First-principles data

We ran r2SCAN on Li60Ta11VO60 [C2/m] and found that its calculated density is 4.47 g/cm3, its decomposition energy (negative if stable) is 13 meV atom⁻¹ and its E_coh per atom is 5.20 eV/atom.

We ran r2SCAN on Y3NTe3 [P21/c] and found that its calculated density is 5.51 g/cm3, its decomposition energy (negative if stable) is 3 meV atom⁻¹ and its E_coh per atom is 5.20 eV/atom.

We ran r2SCAN on the (112) surface of potassium carbide K2C2 [I41/acd, #142] and found that its E_vac − E_VBM is 3.53 eV.

We ran G0W0 with spin-orbit coupling on the magnesium zinc sulfide MgZn3S4 [Pmn21, #31] and found that its calculated energy band gap is 4.14 eV. In experiments on Zn0.75Mg0.25S (alloy, P63mc), the band gap is 3.95 eV (film, 300 K, optical transmission).

We ran an optimally tuned hybrid on the holmium phosphide HoP5 [P21/m, #11] (remark: 4f levels left out) and found that its calculated energy band gap is 0.63 eV.

We ran a search for hops corrected in HSE06 (with a learned potential, which alone relaxed some or all structures) on BFe2O12P3 [P63/m, #176] and found that its HSE06 hydrogen interstitial migration energy for three-dimensional diffusion is 0.54 eV.

We ran r2SCAN on the intermetallic ScFeAl(100) surface [Amm2, #38] and found that its ΔE_ads of undissociated CH4 at the r²SCAN level is -0.15 eV.

When Na3TlFe2O6 [C2/m] is calculated with r2SCAN+U, the maximum magnetic moment on an individual atom is 4.04 μ_B, the saturation magnetisation μ_0M_s is 0.00 T and the magnetic energy difference ΔE = E_other − E_FM (lowest-energy other order) is -1 meV per magnetic atom.

When the sodium neodymium tungsten oxide NaNdW2O8 [I-4, #82] is calculated with r2SCAN, the calculated density is 6.85 g/cm3 and the decomposition energy (negative if stable) is -30 meV atom⁻¹.

We ran r2SCAN on intermetallic Y2Cu2Cd [P4/mbm, #127] and found that its elastic shear modulus is 21 GPa and its modulus of elasticity is 57 GPa.

We ran r2SCAN+rVV10 on the CdCu2Se3SnTe(001) surface [Cm, #8] (remark: from the mean of two faces 0.3 eV apart) and found that its electron affinity (semilocal DFT) is 4.73 eV and its E_vac − E_VBM (semilocal DFT) is 4.83 eV.

When the rhodium indium antimonide RhInSb [F-43m, #216] is calculated with r2SCAN+rVV10, the mean atomic volume is 21.1 Å³/atom.

We ran r2SCAN on the Cs3IO5(101) surface [P4/nmm, #129] and found that its E_vac − E_VBM is 3.41 eV.

We ran r2SCAN on the magnesium zinc telluride Mg2ZnTe3 [Cc, #9] and found that its magnetic moment is 0.00 μ_B/atom.

When low-temperature AsLi3O4 is calculated with HSE06, the calculated energy band gap is 6.47 eV.

When the lutetium copper nickel oxide Lu16Cu15NiO48 [P-1, #2] is calculated with r2SCAN+U, the calculated density is 8.78 g/cm3 and the decomposition energy (negative if stable) is 71 meV atom⁻¹.

When the platinum tin tungsten sulfide Pt7Sn8WS8 [P1, #1] is calculated with r2SCAN, the calculated density is 9.67 g/cm3 and the E_coh per atom is 4.60 eV/atom.

When SrMg4Pd [Pmma] is calculated with r2SCAN, the elastic shear modulus is 18 GPa and the modulus of elasticity is 47 GPa.

We ran r2SCAN on the intermetallic Lu5Pd2Bi(001) surface [I4/mcm, #140] and found that its specific surface energy is 0.93 J/m².

When the CO2(01-12) surface [R-3c, #167] is calculated with r2SCAN+rVV10, the specific surface energy is 0.12 J/m².

We ran r2SCAN on the Ag2BeGeSe4(101) surface [I-4, #82] and found that its specific surface energy is 0.36 J/m².

We ran r2SCAN on intermetallic MnFeCo2 [Fm-3m, #225] and found that its elastic shear modulus is 125 GPa and its modulus of elasticity is 310 GPa.

When Ca16CrSi7O32 [P1] is calculated with r2SCAN, the elastic shear modulus is 54 GPa and the modulus of elasticity is 139 GPa.

We ran optB86b-vdW on SiTe [Cmc21, #36] and found that its equilibrium morphology flatness is 2.569, its fraction of the Wulff shape covered by the predominant {hkl} family is 53 % and its ⟨γ⟩_Wulff is 0.36 J/m².